Within DFT (PBEsol), Nb2Si3C5 in R3m ([0001] axis strained uniaxially by -2%) is found to have an atomic volume of 11.7 A^3/atom.
Within PET-OMAD-S (machine-learned potential), LiAgS2 in Pnnm ([001] axis strained uniaxially by -0.75%) is found to have an atomic volume of 17.5 A^3/atom.
VWO5 in I4mm was studied in PET-OMat-S (machine-learned potential), where its atomic volume equals 17.5 A^3/atom.
Within DFT (PBEsol), GeSc2Se2Te2 in I-4m2 (at 4 GPa) is found to have an atomic volume of 24.0 A^3/atom.
Within MACE-MPA-0 (machine-learned potential), tetragonal strontium zirconium trioxide in I4/mcm is found to have an atomic volume of 14.4 A^3/atom. As measured, SrZrO3 (Pnma) has a volume of 13.79 Å³/atom (diffraction).
Mg3Al4 in C2/m was studied in DFT-LDA, where its atomic volume equals 18.1 A^3/atom.
SnC (tin monocarbide) in R3m was studied in SevenNet-l3i5 (machine-learned potential), where its atomic volume equals 16.4 A^3/atom.
Li2PbSn in P4/mmm was studied in DFT (PBE), where its atomic volume equals 21.6 A^3/atom.
Within PET-OMat-S (machine-learned potential), Pb3SnRu2O9 in P4/mmm is found to have an atomic volume of 13.2 A^3/atom.
Within MEAM (force field), CSi7 in R3 is found to have an atomic volume of 15.6 A^3/atom.
HfZrO4 (hafnium zirconate) in Pc ([010] axis strained uniaxially by +0.8%) was studied in MACE-MPA-0 (machine-learned potential), where its atomic volume equals 11.6 A^3/atom.
SnGeO3 in C2/m (-1.5% biaxial strain in the (001) plane) was studied in PET-OMat-S+D3(BJ) (machine-learned potential), where its atomic volume equals 13.2 A^3/atom.
Within DFT (PBEsol), HfNbTi2O8 in Cmm2 is found to have an atomic volume of 11.2 A^3/atom.
Cs2HgSe in Fm-3m was studied in PET-OMAD-S+D3(BJ) (machine-learned potential), where its atomic volume equals 34.7 A^3/atom.
RuNiPt2 in P4/mmm was studied in PET-OMat-S (machine-learned potential), where its atomic volume equals 14.3 A^3/atom.
V3Mn3Sn2 in Pm (+1% uniaxial strain along [010]) was studied in DFT (PBEsol) (remark: doubtful), where its atomic volume equals 14.1 A^3/atom.
SnGe2Te3 in P3m1 was studied in DFT (PBEsol), where its atomic volume equals 27.7 A^3/atom.
Within RPBE, Mg2TiSiO6 in R3 (-1% uniaxial strain along [1-100]) is found to have an atomic volume of 10.0 A^3/atom.
Hf3ZrO8 in Cmmm (at p = 5 GPa) was studied in MACE-MPA-0 (machine-learned potential), where its atomic volume equals 10.8 A^3/atom.
Within PET-OMAD-S+D3(BJ) (machine-learned potential), WMo3S6Se2 in P3m1 (+3% equibiaxial strain in (0001)) is found to have an atomic volume of 17.7 A^3/atom.
Within DFT (PBEsol), Li2Ag in P6/mmm is found to have an atomic volume of 15.6 A^3/atom.
SrCaNbTiO6 in F-43m was studied in DFT (PBE), where its atomic volume equals 12.6 A^3/atom.
Ni2GeSi in Pmc21 (-0.5% biaxial strain in the (010) plane) was studied in PET-MAD-S 1.6 (machine-learned potential), where its atomic volume equals 12.6 A^3/atom.
K4DyNi2Se6 in C2 was studied in DFT (PBE), where its atomic volume equals 29.1 A^3/atom.
Within DFT (PBEsol), Ba2LaCu2TlO7 in Pmm2 is found to have an atomic volume of 14.6 A^3/atom.
Within PBE+D3(BJ), In2SeS in P-6m2 is found to have an atomic volume of 27.7 A^3/atom.
Within PBE+U, MnZn3Fe8O16 in P-4m2 is found to have an atomic volume of 11.2 A^3/atom.
ZnTe (zinc telluride) (-3% equibiaxial strain in (110)) was studied in DFT-LDA, where its atomic volume equals 26.4 A^3/atom. As measured, unstrained ZnTe (F-43m) has a volume of 28.22 Å³/atom (diffraction).
SiGe in Pm ([001] axis strained uniaxially by -3%) was studied in GFN1-xTB (tight binding), where its atomic volume equals 22.8 A^3/atom.
Within DFT (PBEsol), MgCdInGa3O8 in R3m is found to have an atomic volume of 11.6 A^3/atom.
Within SevenNet-l3i5 (machine-learned potential), BaSr2MgGe2O8 in P-3m1 is found to have an atomic volume of 14.4 A^3/atom.
Within PET-MAD-S 1.6 (machine-learned potential), OsTcO6 in P4/mmm is found to have an atomic volume of 13.0 A^3/atom.